SbTaBi2Br2 in P-6m2, hexagonal, on the lattice of SbTaBi2Cl2 | LDA | density of states within about 0.2 eV of the Fermi level: 0.476 states/eV per atom
BiInPBr, 2D sheet, +4% biaxial strain in its plane | LDA (remark: doubtful) | electron affinity: 5.29 eV
ZrTa2 in I4/mmm, +1.5% uniaxial strain along [001] | PBEsol (remark: without LO-TO splitting) | highest zone-center phonon frequency: 169 cm-1
zinc-blende CdS in F-43m, -0.5% biaxial strain in the (001) plane | LDA | energy relative to the unstrained cell: 0.339 meV/atom | mean in-plane stress, positive in tension: -0.257 GPa
GeSi2N4 in Imma, orthorhombic | revPBE | theoretical smallest direct gap: 2.018 eV
MoVN2 in P3m1, trigonal, P3m1 order with 12% unlike pairs | PBE | volume: 9.4 Å³/atom
Al2NP in R3m | PET-OMat-S+D3(BJ) (machine-learned potential) (remark: without LO-TO splitting) | highest zone-center phonon frequency: 651 cm-1
grattarolaite (Fe3PO7) | PBEsol (remark: not the ground state) | net magnetic moment: 1.36 μB/atom
AlGaHf4C2 in P-6m2, hexagonal | PBE | density of states within about 0.2 eV of the Fermi level: 0.295 states/eV per atom
SnGeSi6 in R3m, rhombohedral, at 1 GPa | PBE | volume: 22.2 Å³/atom
Mo3WS4Te4 in Pm, monoclinic, +1.5% biaxial strain in the (001) plane | HSE06@PBE | theoretical smallest direct gap: 1.616 eV
sodium niobate (NaNbO3) in Amm2, orthorhombic | GW (G₀W₀@PBE) | theoretical smallest direct gap: 4.364 eV; vs experimental value: NaNbO3 (Pbcm): smallest direct gap = 4.45 eV (295 K, spectroscopic ellipsometry)
cubic ScPb2TaO6 in Fm-3m | AM05 | volume: 13.3 Å³/atom
aluminum (Al) | SevenNet-l3i5 (machine-learned potential) | longitudinal speed of sound in a polycrystal: 6.041 km/s | transverse speed of sound in a polycrystal: 2.539 km/s | elastic Debye temperature: 336.0 K; vs experimental value: longitudinal speed of sound = 6420 m/s (298 K, rolled), transverse speed of sound = 3000 m/s, Debye temperature = 428 K (fcc)
SnEuN2 in P3m1, trigonal | PBE | net magnetic moment: 1.65 μB/atom
zinc telluride (ZnTe) in P6_3mc, hexagonal, +2% biaxial strain in the (0001) plane, other dimensions held | PBEsol | theoretical smallest direct gap: 1.029 eV; vs experimental value: unstrained ZnTe (F-43m): band gap = 2.39 eV (2 K)